β-Mg₂SiO₄ was studied in r²SCAN+rVV10, where its formation energy from the elements equals -3.10 eV per atom. As measured, it has a formation enthalpy of -2147 kJ/mol (powder, 298 K, drop-solution calorimetry).
Within DFT (LDA), perovskite KTaO₃ is found to have a volumetric mass density of 7.21 g/cm^3 and a formation energy with respect to competing phases of -90 meV atom⁻¹. Experiment gives it a density of 7.022 g/cm³ (cubic perovskite, calculated from crystal structure).
The (001) surface of PbSi7N10 (Pc) was studied in DFT (r2SCAN) (remark: may be polar), where its γ_surf equals 2.21 J/m2.
The (112) surface of Ta2Nb3 (I4/mmm) was studied in DFT (r2SCAN), where its γ_surf equals 2.59 J/m2.
Within DFT (r2SCAN), cubic MgSnF₆ (Fm-3m, #225) is found to have a cell volume per atom of 15.3 Å^3/atom.
The (2 3 0) facet of monoclinic ZnBeSi₂N₄ (Pc, #7) was studied in r²SCAN+rVV10 (remark: may be polar), where its γ_surf equals 2.75 J/m2.
Ni3RuSi4 (R3) was studied in DFT (r2SCAN), where its modulus of elasticity in shear equals 90 GPa and its Young's modulus E equals 237 GPa.
Within DFT (r2SCAN), orthorhombic Cu₄Te₃Se (Pmn2₁, #31) is found to have a calculated E_gap of 0.00 eV.
K4Zn3F10 (I4/mmm) was studied in r²SCAN+rVV10, where its incompressibility equals 72 GPa.
The (0 1 1) facet of triclinic In₈Ir(PF₆)₇F₆ (P-1, #2) was studied in DFT (r2SCAN), where its γ_surf equals 0.08 J/m2.
The (3 0 1) facet of orthorhombic HfMoTc (Imma, #74) was studied in DFT (r2SCAN), where its workfunction equals 3.90 eV.
cubic Hf₃ZrBN₃ (Pm-3m, #221) was studied in DFT (r2SCAN), where its total magnetic moment per atom equals 0.00 μB/atom.